Relaxed structures from a DFT study of As on Zn's site in ZnTe (F-43m)

They can include metastable forms and reference structures, such as a clean host or a free molecule. Learned potentials proposed many of the starting structures, and made any amorphous part.

A periodic cell (AsTe27Zn26, atomic moments summing to 0.5 μB), relaxed in r2SCAN+rVV10:
54
Lattice="9.1221 0 -9.1221 0 9.1221 -9.1221 9.1221 9.1221 0" pbc="T T T"
Te 10.662 10.642 -16.712
Te 13.625 13.616 -16.738
Te 16.447 16.647 -16.456
Zn 15.179 12.146 -15.208
Zn 18.174 15.188 -15.122
Te 10.619 13.607 -13.751
Te 10.609 7.61 -13.679
Te 13.696 10.604 -13.668
Te 7.556 10.667 -13.663
Te 13.651 16.678 -13.72
Te 16.697 13.606 -13.645
Zn 12.149 6.113 -12.158
Zn 9.095 9.143 -12.158
Zn 12.153 12.148 -12.188
Zn 15.183 15.181 -12.177
Zn 15.256 9.154 -12.106
Zn 18.184 12.093 -12.106
Te 10.908 16.641 -10.941
Te 10.608 4.56 -10.679
Te 7.574 7.588 -10.668
Te 4.582 10.669 -10.687
Te 13.71 13.609 -10.664
Te 13.67 7.612 -10.636
Te 10.615 10.656 -10.647
Te 7.615 13.768 -10.632
Te 16.824 10.522 -10.533
Zn 15.249 12.096 -9.181
Zn 12.215 15.193 -9.191
Zn 9.1 6.078 -9.143
Zn 15.137 6.084 -9.088
Zn 6.082 9.14 -9.147
Zn 12.139 9.136 -9.127
Zn 9.112 12.204 -9.131
As 0.364 8.509 -8.777
Te 7.56 4.561 -7.638
Te 4.552 7.61 -7.64
Te 10.616 7.592 -7.627
Te 7.593 10.656 -7.627
Te 13.617 10.703 -7.627
Te 10.588 13.788 -7.647
Zn 9.03 3.034 -6.12
Zn 2.987 3.151 -6.135
Zn 6.075 6.113 -6.102
Zn 12.119 6.059 -6.122
Zn 3.057 9.105 -6.062
Zn 9.117 9.137 -6.106
Zn 5.917 0.125 -6.008
Te 4.542 4.599 -4.578
Te 7.6 7.615 -4.583
Te 10.613 10.706 -4.625
Zn 3.123 0.134 -3.211
Zn 9.142 6.076 -3.125
Zn 6.092 3.143 -3.032
Zn 3.016 3.046 -0.086
